Compound	Symmetry	Case	measured	Method	Remark	Result
cubic CsPbBr3	Pm-3m	+1.5% biaxial strain in the (001) plane	-	LDA	doubtful	E_strained − E_unstrained 3.274 meV/atom
Zn2Fe4Cs2O7	P42/mnm	-	-	r²SCAN	-	magnetic moment per atom 0.00 μB per atom
half-Heusler CoMnSb	-	-	-	SevenNet-l3i5 (machine-learned potential)	-	V/N 16.5 Å3/atom
ZnPb3Te4	Cmmm	-	-	PET-MAD-S 1.6 (machine-learned potential)	-	Voigt–Reuss–Hill shear modulus 19.25 GPa; Hill-averaged Young's modulus 49.97 GPa; Poisson's ratio (Hill) 0.298; polycrystalline longitudinal sound velocity 2.942 km s⁻¹; transverse sound velocity vt of the polycrystalline aggregate 1.578 km s⁻¹; elastic Debye temperature θD 165.0 K
GaMg2AgSe4	Pmn21	+3.6% (010) biaxial strain	-	r²SCAN	-	harmonic mean of the directional hole effective masses 0.555 mₑ; E_strained − E_unstrained 15.93 meV/atom; direction-averaged in-plane stress σip (positive for tension) 2.778 GPa
Cu2InAlO4	P-3m1	-	-	PBEsol	doubtful: it includes the strain energy of another functional's geometry	formation enthalpy -1.54 eV atom⁻¹
ordered CoGe0.125Si0.875	Cm	-	-	PBEsol	-	mean density of states in a window of roughly ±0.4 eV centred on EF 0.564 states/eV per atom; spin polarization P close to the Fermi level -6.17 %; largest local spin magnetic moment μ_spin 0.170 Bohr magnetons
high-temperature V3O5	C2/c	(001) biaxial strain, ε∥ = -3%, ε⊥ = 0	unstrained V3O5 (P2/c): ordered moment 0.67 μB (for V, 1.5 K, neutron powder diffraction)	LDA	-	mean density of states in a window of roughly ±0.4 eV centred on EF 0.741 states/eV per atom; spin polarization P close to the Fermi level 42.77 %; largest local spin magnetic moment μ_spin 1.197 Bohr magnetons